Simulation summary

We ran HSE06@PBE on γ-gallium selenide in R3m, No. 160 and found that its theoretical smallest direct gap is 1.704 eV. In experiments on it, the band gap is 2.0 eV. When HfZr₃O₈ in P4̄m2, No. 115 ((001) in-plane biaxial strain of -1.5%) is calculated with PBE, the mean electron mass is 0.92 m_e. We ran PBE on a sheet of MoSe2 (+1.5% biaxial strain in its plane) and found that its mean distance to the nearest neighbour is 2.554 Å, its height between the outermost atoms is 3.308 Å, its shortest distance from Mo to its first shell of neighbours is 2.554 Å and its longest distance from Mo to its first shell of neighbours is 2.554 Å. We ran r2SCAN+D4 on BiAlSb2Te6 in R3m (+2.4% biaxial strain in the (0001) plane) and found that its theoretical smallest direct gap is 0.524 eV.